Calculations on Y4CeS7 (Cm) with r²SCAN yield a formation energy from the elements of -2.38 eV/atom. Calculations on β-Li2TiO3 (C2/c) with r²SCAN yield a formation energy from the elements of -2.88 eV/atom. In the lab, Li2TiO3 (C2/c) shows a formation enthalpy of -1671 kJ/mol (298.15 K, National Bureau of Standards selected value). With r²SCAN, we obtain for MgIn2Te2Se2 (C2) a formation energy from the elements of -0.77 eV/atom. With r²SCAN, we obtain for CaBeP (P63/mmc) a formation energy from the elements of -0.86 eV/atom. Calculations on PbAl2O7B2 (R32) with r²SCAN yield a formation energy from the elements of -2.67 eV/atom. With r²SCAN+U, we obtain for TbCuSO7H3 (Pnma) a formation energy from the elements of -1.86 eV/atom. Calculations on AlZn2AgTe4 (I-42m) with r²SCAN+rVV10 yield a formation energy from the elements of -0.46 eV/atom. With r²SCAN+rVV10, we obtain for In3AgP2Te2 (P-4m2) a formation energy from the elements of -0.31 eV/atom.